{"formula": "Ge2IrNi(110) slab", "sg": "Pmc2_1", "case": "film thickness 9.1 Å", "xc": "optB86b-vdW", "calculated band gap [eV]": 0.00}
{"formula": "BiCa(10-10) slab", "sg": "P6_3/mmc", "case": "film thickness 4.2 Å", "xc": "PBEsol", "surface energy σ [J/m^2]": 0.55}
{"formula": "MnNi5(10-10) slab", "sg": "P-62m", "case": "film thickness 3.7 Å", "xc": "PBEsol", "D(E) averaged from about 0.2 eV below to about 0.2 eV above E_F [states/eV per atom]": 1.434, "near-E_F spin polarization [%]": -45.73, "maximum local spin moment [Bohr magnetons]": 3.139}
{"formula": "BaGa2Ge2", "sg": "Cmcm", "case": "neutral germanium self-interstitial (Ge_i), relative to the pure elements, supercell of 30 atoms", "xc": "r²SCAN+SOC", "remark": "doubtful: it includes the strain energy of another functional's geometry", "E_f [eV]": 2.02}
{"formula": "ScIn3Ga2N6", "sg": "P3m1", "case": "neutral N vacancy (site 3 of 6), 36-atom cell", "xc": "PBEsol", "remark": "doubtful: the moment doesn't fit the electron count, so bands are partly filled on this k-mesh", "net magnetic moment of the simulation cell (spin only) [Bohr magnetons]": 0.875, "maximum local spin moment [Bohr magnetons]": 0.072}
{"formula": "Co9LaMg2", "sg": "R-3m", "case": "iron replacing cobalt (Fe_Co) (6-fold site), 11.1% Fe substitution", "xc": "PBEsol", "D(E) averaged from about 0.4 eV below to about 0.4 eV above E_F [states/eV per atom]": 1.173, "near-E_F spin polarization [%]": -57.20, "net magnetic moment of the simulation cell (spin only) [Bohr magnetons]": 13.17, "maximum local spin moment [Bohr magnetons]": 2.303}
{"formula": "AlGeTe3", "sg": "P-31m", "xc": "PBEsol+D3(BJ)", "calculated band gap [eV]": 1.05}
{"formula": "CaCu2GeS4(100) slab", "sg": "I-42m", "case": "film thickness 8.7 Å", "xc": "HSE06", "average distance from each atom to its closest neighbor [angstrom]": 2.291, "film thickness measured between the outermost atomic centers [angstrom]": 8.485, "min. internuclear distance [angstrom]": 2.205}
{"formula": "Mn6MoTi5(001) slab", "sg": "Immm", "case": "film thickness 18.7 Å", "xc": "PBEsol", "surface energy σ [J/m^2]": 2.88}
{"formula": "Co2Ge2NbV", "sg": "Pm", "xc": "HSE06", "calculated max. energy gap near E_F [eV]": 1.541, "calculated electronic gap between occupied and empty levels [eV]": 1.541}
{"formula": "C3Ge2Sn5", "sg": "P3m1", "case": "neutral tin monovacancy (V_Sn) (site 1 of 5), relative to the pure elements, supercell of 30 atoms", "xc": "r²SCAN", "E_f [eV]": 3.84}
{"formula": "Rh2Y2Zn(100) slab", "sg": "C2/c", "case": "film thickness 4.8 Å", "xc": "HSE12s", "vacuum work function [eV]": 2.92}
{"formula": "HfP2Sc(10-10) slab", "sg": "R-3m", "case": "film thickness 6.4 Å", "xc": "r²SCAN+SOC", "vacuum work function [eV]": 4.06}
{"formula": "Ag3Al3Cu2(11-20) slab", "sg": "R3m", "case": "film thickness 4.2 Å", "xc": "LDA", "remark": "doubtful: it includes the strain energy of another functional's geometry", "surface energy σ [J/m^2]": 1.34}
{"formula": "As2Be2LiNa(11-20) slab", "sg": "P-3m1", "case": "film thickness 9.5 Å", "xc": "sX-LDA", "calculated smallest direct gap [eV]": 1.596}
{"formula": "ordered Sc0.75In0.25N(100) slab", "sg": "I4/mmm", "case": "film thickness 4.5 Å", "xc": "r²SCAN", "electron affinity [eV]": 2.39}
{"formula": "Ni2SnTb2(100) slab", "sg": "P4/mbm", "case": "film thickness 3.6 Å", "xc": "v2-sregTM", "total magnetic moment per atom [μB per atom]": 2.38}
{"formula": "Ge6Ni6Ti(10-11) slab", "sg": "P6/mmm", "case": "film thickness 11.3 Å", "xc": "LDA", "remark": "doubtful: it includes the strain energy of another functional's geometry", "surface energy σ [J/m^2]": 1.70}
{"formula": "C3Hf2Nb", "sg": "P-3m1", "case": "neutral niobium on the hafnium site (Nb_Hf), calculated in a cell of 24 atoms", "xc": "r²SCAN", "D(E) averaged from about 0.4 eV below to about 0.4 eV above E_F [states/eV per atom]": 0.244}
{"formula": "Mn2Co4PdPtNi8", "sg": "I-42m", "xc": "r²SCAN-L", "D(E) averaged from about 0.4 eV below to about 0.4 eV above E_F [states/eV per atom]": 1.136, "near-E_F spin polarization [%]": -42.63, "maximum local spin moment [Bohr magnetons]": 3.274}
{"formula": "molybdenum monoboride", "sg": "C2/c", "case": "ruthenium replacing molybdenum (Ru_Mo), sublattice concentration 1/14", "xc": "r²SCAN", "lattice constant a [angstrom]": 3.137, "unit-cell parameter b [angstrom]": 8.506, "unit cell dimension c [angstrom]": 3.077, "average distance from the impurity site to the 7 nearest atoms [angstrom]": 2.330, "change in average atomic volume [%]": -0.342}
{"formula": "TaVO5", "sg": "Pnma", "case": "Ru substituting for V, 1 in 4", "xc": "HSE06", "remark": "doubtful", "calculated max. energy gap near E_F [eV]": 1.372}
{"formula": "As2Ga3In2Sb3", "sg": "Imm2", "xc": "r²SCAN", "cell volume per atom [A^3/atom]": 28.7}
{"formula": "zirconium dodecaboride", "sg": "Fm-3m", "experimental value": "band gap 0 eV (a metal, no gap)", "xc": "optB88-vdW", "calculated band gap [eV]": 0.00}